HfMg4Sr (space group P-6m2, hexagonal) by r2SCAN -> DOS within ~0.4 eV of EF 0.910 states/eV per atom
Al2LaO6Y (space group Imm2, orthorhombic), (001) biaxial strain, ε = +1.5% by MACE-MPA-0 (machine-learned potential) -> atomic volume 11.1 Å^3/atom
rock-salt BaS (space group Fm-3m, cubic) by HSE06 -> calculated bandgap 3.02 eV; vs experiment: band gap 3.78 eV
rock-salt ZnO (space group Fm-3m) by PBEsol -> compression modulus 189 GPa; vs experiment: bulk modulus 202.5 GPa (powder, 300 K, high-pressure X-ray diffraction)